{"compound": "orthorhombic ordered Hf0.5Ti0.5O2", "space_group": "P2_12_12", "method": "r2SCAN meta-GGA", "energy above hull (E_hull) [meV per atom]": 44, "cohesive energy E_c [eV per atom]": 7.25, "calculated density [g/cm^3]": 7.15, "SOC-corrected formation energy [eV per atom]": -3.518, "observed": "HfTiO4 (Pbcn): density 7.21 g/cm³; HfTiO4 (orthorhombic alpha-PbO2 type, disordered, Pbcn): formation enthalpy -2034 kJ/mol (powder, 298 K, oxide-melt solution calorimetry with tabulated oxide enthalpies)"}
{"compound": "orthorhombic BaBi2O5", "space_group": "Cmcm", "system": "holes", "method": "r2SCAN + spin-orbit coupling", "remark": "The undoped crystal's own electrons and holes change the coefficient by 10 μV/K or more up to 10²⁰ per cm³ at 300 K, up to 10²¹ at 600 K and up to 10²¹ at 900 K, and the second set's often at heavier doping and lower temperature too. Those values, of which some even have their sign reversed, hang on the overlap, and on giving electrons and holes the same relaxation time. r2SCAN can close a real gap. HSE06 gives these bands no gap", "Seebeck coefficient α for a doping density of 1e+18/cm³ at 900 K [μV/K]": -7, "Seebeck coefficient α for a doping density of 1e+19/cm³ at 900 K [μV/K]": -5, "Seebeck coefficient α for a doping density of 1e+20/cm³ at 900 K [μV/K]": 13, "Seebeck coefficient α for a doping density of 1e+21/cm³ at 900 K [μV/K]": 104}